Computed values

Q: What does PBE+U give for Sr2LuV2O7 (I4mm)?
A: The net magnetic moment μ is 0.00 μB/atom.

Task: estimate the SevenNet-0 (machine-learned potential) result for PbSrTi2O6 (Pmm2).
Answer: formation energy per atom -2.77 eV atom⁻¹

Task: estimate the r2SCAN+D3(BJ)-ATM result for BaSnP2O8 (C2/m).
Answer: atomic volume 14.0 Å³/atom
In the lab, BaSnP2O8 (C2/m) shows a volume of 14.13 Å³/atom (293 K, diffraction).

Task: estimate the DFT-PBEsol result for monoclinic S3 Si1 Zn1 (Cc) (under uniaxial strain of +1.5% in the [001] direction) (remark: doubtful).
Answer: direction-averaged hole mass mh (harmonic mean) 1.442 mₑ

Q: What does DFT (r2SCAN) give for PbCd5S3Se3 (Cm)?
A: The calculated bandgap is 1.19 eV.

Task: estimate the MACE-MPA-0 (machine-learned potential) result for tetragonal Al1 Co1 Ni1 Ti1 (P4mm).
Answer: modulus of rigidity (Hill average) 63.83 GPa, Hill Young's modulus EH 169.7 GPa, stiffness matrix element C11 204.6 GPa, stiffness matrix element C12 156.5 GPa, stiffness matrix element C13 130.2 GPa and stiffness matrix element C33 253.6 GPa

Q: What does GFN1-xTB (tight binding) give for fluorite TiO2?
A: The E − E_rutile is 368.2 meV/atom.

Task: estimate the DFT-PBEsol result for AgVS2 (C2/m).
Answer: atomic volume 16.4 Å³/atom